First-principles data

Within HSE06, CaLaPd2As2 (space group P-3m1) (uniaxial strain ∥ [11-20]: +1.2%) is found to have a volume of 22 Å³ per atom.
MgAl2S4 (space group R-3m) was studied in PBEsol+D3(BJ), where its volume equals 20 Å³ per atom. Experiment gives MgAl2S4 (Pnma) a volume of 19.10 Å³/atom (diffraction).
Within GFN1-xTB (tight binding), CuPt-ordered Ga0.5Al0.5As is found to have a volume of 23 Å³ per atom.
Within r2SCAN, GeS2 (space group P3121) is found to have a volume of 23 Å³ per atom. As measured, GeS2 (I-42d) has a volume of 22.88 Å³/atom (diffraction).
Zr2O (space group P-3m1) was studied in r2SCAN, where its volume equals 16 Å³ per atom.
HfSnGe2O8 (space group C2/m) was studied in PBEsol, where its volume equals 11 Å³ per atom.
Within HSE06, MgZn4Se3Te2 (space group R3m) (-1% (0001) biaxial strain) is found to have a volume of 26 Å³ per atom.
Within r2SCAN, Sr3Sc2O5S (space group P4/mmm) (+1.5% (001) biaxial strain) is found to have a volume of 17 Å³ per atom.